DFT results

Calculations on calcite-type gallium borate (#167) with MACE-MPA-0 (machine-learned potential) yield a volume of 9.0 Å^3/atom. When GaBO3 (R-3c) is measured, the volume is 8.53 Å³/atom (100 K, diffraction).
With WC, we obtain for anatase (titania) (remark: doubtful: it includes the strain energy of another functional's geometry) a relative energy (rutile phase = 0) of -17.81 meV per atom.
Calculations on monoclinic Au₂CoCuSn₄ (#10) (+1.5% strain along [001], no Poisson relaxation) with DFT-r2SCAN yield an average nearest-neighbor distance of 2.637 Å, a shortest Co nearest-neighbour distance of 2.625 Å and a longest center-to-vertex distance in the Co coordination polyhedron of 2.651 Å.
With PBE+D3(BJ), we obtain for WMoS2Se2 (P-3m1) (+0.5% uniaxial strain along [1-100]) a theoretical min. direct gap of 1.353 eV. As measured, WMoS2Se2 (alloy, P63/mmc) has an optical gap of 1.74 eV (nanostructure, UV-Vis absorbance).
With PET-MAD-S 1.6 (machine-learned potential), we obtain for trigonal InN₂Tl (#156) ((101̄0) plane strained biaxially by +1%) a volume of 16.7 Å^3/atom.
Calculations on tetragonal PbTe₂Zn (#115) (in the unit cell of CdZnTe₂) with DFT (LDA) (remark: without LO-TO splitting) yield a maximum zone-center phonon frequency (no LO-TO splitting) of 227 cm⁻¹.
With DFT-PBEsol, we obtain for Ni (Fm-3m) a net magnetization of 0.66 Bohr magnetons per atom. Experiment gives it a saturation moment per atom of 0.61 μB (fcc, 298 K).
Calculations on tetragonal barium iron tantalate (Ba₂FeTaO₆) (#123) with WC (remark: not the ground state; doubtful: it includes the strain energy of another functional's geometry) yield a formation energy of -2.62 eV per atom.
With PET-OMat-S (machine-learned potential), we obtain for monoclinic ordered In₀.₅Ga₀.₂₅Al₀.₂₅N (#6) a volume of 13.4 Å^3/atom.
With DFT-PBEsol, we obtain for tetragonal O₆SnWYb (#99) (at 6 GPa) a volumetric change of -3.086 %.
Calculations on zinc-blende aluminum nitride ((110) plane strained biaxially by -0.8%) with MEAM (force field) yield a strain-induced change in total energy of 1.383 meV per atom and an avg. in-plane stress (+ = tension) of -2.625 GPa.
With DFT (LDA), we obtain for h-boron nitride ((0001) plane strained biaxially by +0.75%) (remark: without LO-TO splitting) a maximum zone-center phonon frequency (no LO-TO splitting) of 1354 cm⁻¹. Experiment gives unstrained BN (hexagonal, AA' stacking, P63/mmc) a highest zone-centre phonon of 1366 cm⁻¹ (Raman spectroscopy).
With AM05, we obtain for orthorhombic B₂FeNi (#38) (uniaxial [010] strain of -1%) a theoretical VBM–CBM gap of 0.00 eV.
Calculations on Cr2O3 (R-3c) (+0.5% biaxial strain in the (11-20) plane) with DFT-PBEsol yield a net magnetization of 0.00 Bohr magnetons per atom.
Calculations on hexagonal Ga₂Lu₃Mn₃Si (#174) ((0001) plane strained biaxially by -1%) with DFT-PBEsol yield an electronic density of states near the Fermi level (within about 0.2 eV) of 0.902 states/eV per atom, a degree of spin polarisation around EF of -40.87 %, a maximum local spin moment of 2.516 μB, a strain-induced change in total energy of 1.298 meV per atom and an avg. in-plane stress (+ = tension) of -1.173 GPa.
Calculations on GeSiO4 (I41md) with DFT-PBE yield an effective mass of electrons of 0.35 m_e.